Crystal & Symmetry & Case & experiment & Theory & Volume [Å³/atom] \\
\hline
Xe & Fm$\bar{3}$m, no. 225 & - & - & HSE06+D3 & 71.9 \\
Fe$_{3}$Ru$_{5}$ & P2/m, no. 10 & - & - & DFT (r2SCAN) & 13.0 \\
GaTaO$_{4}$ & P1, no. 1 & - & - & DFT (r2SCAN) & 10.8 \\
Sc3GeN & Pm-3m & at 12 GPa & - & hybrid DFT (HSE06) & 15.1 \\
Mg$_{2}$GdAg & I4/mmm, no. 139 & under 1.5 GPa & - & hybrid DFT (HSE06) & 21.8 \\
tetragonal perovskite BaTiO$_{3}$ & - & - & volume 12.86 Å³/atom (diffraction) & MACE-MPA-0 (machine-learned potential) & 13.4 \\
HfCuGa$_{2}$ & Cmcm, no. 63 & - & - & r2SCAN+SOC & 15.6 \\
Mg$_{3}$Lu$_{4}$Al & P4/mmm, no. 123 & - & - & DFT (r2SCAN) & 24.5 \\
CuZnGa$_{2}$ & Cmcm, no. 63 & under biaxial strain of -2% in the (010) plane & - & HSE12+SOC & 15.4 \\
AlInTa$_{2}$O$_{8}$ & Cm, no. 8 & - & - & hybrid DFT (HSE06) & 13.0 \\
Ni$_{6}$TeSe$_{7}$ & Cm, no. 8 & - & - & r2SCAN+rVV10 & 17.7 \\
C$_{10}$H$_{8}$I$_{2}$N$_{2}$Pt & C2/c, no. 15 & under 0.5 GPa & C10H8I2N2Pt (C2/c) at ambient pressure: volume 13.24 Å³/atom (295 K, diffraction) & r2SCAN+D3(BJ) & 12.3 \\
CCl$_{3}$F$_{3}$Ge & C2/m, no. 12 & - & - & r2SCAN+D3(BJ)-ATM & 21.8 \\
Ba$_{2}$Zn$_{7}$Cd & P$\bar{4}$m2, no. 115 & - & - & DFT (r2SCAN) & 22.8 \\
NO2 & P-1 & at 6 GPa & NO2 (P21/c) at ambient pressure: volume 13.54 Å³/atom (228 K, diffraction) & r2SCAN+D3(BJ) & 10.1 \\
Li$_{3}$AcBi$_{2}$ & P$\bar{3}$m1, no. 164 & - & - & hybrid DFT (HSE06) & 25.6 \\